{"compound": "SiH4", "space_group": "I-42m", "method": "r2SCAN+D4, harmonic", "r2SCAN wavenumber of the lowest Γ-point optical phonon (negative when imaginary) [cm^-1]": 204, "highest Γ-point phonon frequency without LO-TO splitting (r2SCAN) [cm^-1]": 2238, "lowest cell-doubling phonon frequency (r2SCAN, negative if imaginary) [cm^-1]": 46, "phonon ω_min (r2SCAN, negative if imaginary, else 0) [cm^-1]": 0, "upper limit of the r2SCAN phonon spectrum [cm^-1]": 2256, "r²SCAN mean phonon frequency [cm^-1]": 957}
{"compound": "hexagonal TlFe3Te3", "space_group": "P6_3/m", "method": "r2SCAN+rVV10", "net magnetization [μB per atom]": 1.01}
{"compound": "tetragonal InAlN2", "space_group": "I-42d", "method": "HSE06 hybrid DFT", "ΔEf [eV atom⁻¹]": -0.68}
{"compound": "CsMoCl4", "space_group": "P4/mmm", "method": "r2SCAN+U+rVV10", "max. atomic moment [μB]": 2.10, "volume magnetization μ0M [T]": 0.00, "energy change from FM to the most stable non-FM ordering [meV per magnetic atom]": -81}
{"compound": "orthorhombic NaLaGe2", "space_group": "Cmcm", "method": "DFT (PBE)", "mean atomic volume [Å³/atom]": 26.7}
{"compound": "cubic HfPtSi", "space_group": "F-43m", "method": "r2SCAN meta-GGA", "mean atomic volume [Å³/atom]": 18.6, "expt.": "HfPtSi (Pnma): volume = 15.91 Å³/atom (diffraction)"}
{"compound": "NaVSiO5", "space_group": "C2/c", "method": "r2SCAN meta-GGA", "net magnetization [μB per atom]": 0.00}
{"compound": "tetragonal NbVO5", "space_group": "P4/nmm", "method": "HSE06 hybrid DFT", "calculated Eg^dir [eV]": 3.08}